PET-OMat-S (machine-learned potential) run on RuNi5Cu2Al8 (Cmmm) finished: bulk modulus = 153 GPa
PET-MAD-S 1.6 (machine-learned potential) run on Y4PSe3 (Pm-3m), lattice fixed to that of Y4PS3 finished: bulk modulus = 107 GPa
GGA-PBE run on layered LiCoO2 (R-3m) finished: bulk modulus = 146 GPa [lab value: bulk modulus 149.2 GPa]
PET-OMat-S (machine-learned potential) run on Cu2AlInTe4 (I-4) finished: bulk modulus = 46 GPa
MACE-MPA-0 (machine-learned potential) run on ScAl3O6 (R3) finished: bulk modulus = 204 GPa
GGA-PBE run on SrCuSb (F-43m) finished: bulk modulus = 46 GPa
GGA-PBEsol run on PdFe (P-6m2) finished: bulk modulus = 193 GPa
EAM (force field) run on Mo finished: bulk modulus = 261 GPa [lab value: bulk modulus 272.5 GPa (298 K, isothermal)]
r²SCAN run on ScYN2 (P4/mmm) finished: bulk modulus = 186 GPa
PET-OMat-S (machine-learned potential) run on ScIn2AlN4 (Fmmm) finished: bulk modulus = 176 GPa
GGA-PBEsol run on C40 TaSi2 (P6222) finished: bulk modulus = 197 GPa [lab value: bulk modulus 192.5 GPa (295 K, resonant ultrasound spectroscopy)]
PET-OMat-S (machine-learned potential) run on RhCo2Ag (P3m1) finished: bulk modulus = 160 GPa
PET-MAD-S 1.6 (machine-learned potential) run on CdCu3S3Se (Amm2) finished: bulk modulus = 74 GPa
GGA-PBEsol run on Ge6SSe3Te2 (C2/m) finished: bulk modulus = 60 GPa
SevenNet-0 (machine-learned potential) run on In3GaP4 (P-43m) finished: bulk modulus = 59 GPa
r²SCAN+D3(BJ)-ATM run on In4SbP3 (P-43m) finished: bulk modulus = 62 GPa
GGA-PBE run on L12 PtCu3 finished: bulk modulus = 167 GPa
MACE-MPA-0 (machine-learned potential) run on NaLiTa2O6 (R3) finished: bulk modulus = 103 GPa
GGA-PBE run on Au finished: bulk modulus = 140 GPa [lab value: bulk modulus 167 GPa (fcc, ultrasonic)]
rVV10 run on WTaS4 (P-3m1) finished: bulk modulus = 58 GPa
SevenNet-0 (machine-learned potential) run on CdHg5S6 (P1) finished: bulk modulus = 15 GPa
SevenNet-l3i5 (machine-learned potential) run on AlN (Fm-3m) finished: bulk modulus = 269 GPa [lab value: bulk modulus 221 GPa (rocksalt)]
GGA-PBE run on Hf3NbN4 (Pm-3m) finished: bulk modulus = 279 GPa
SevenNet-l3i5 (machine-learned potential) run on TiCoIr (Imma) finished: bulk modulus = 203 GPa
GGA-PBEsol run on ScInAlN3 (P3m1), P3m1 order with 25% unlike pairs finished: bulk modulus = 213 GPa
PET-OMAD-S (machine-learned potential) run on W3GeSi5 (Cm) finished: bulk modulus = 210 GPa
GGA-PBEsol run on Hg3Sb (Pmmm) finished: bulk modulus = 47 GPa
MACE-MPA-0 (machine-learned potential) run on YScSi2O7 (C2/c), ordered C2 structure with 33% unlike-atom pairs finished: bulk modulus = 146 GPa
SevenNet-0 (machine-learned potential) run on ScGa2Y3N6 (C2/m) finished: bulk modulus = 171 GPa
GGA-PBEsol run on TiTaAl2 (Pmmm) finished: bulk modulus = 143 GPa
MACE-MPA-0 (machine-learned potential) run on Hf2Ti2TaN5 (Imm2) finished: bulk modulus = 267 GPa
DFT-LDA run on BaSrSnTiO6 (Pmm2) finished: bulk modulus = 165 GPa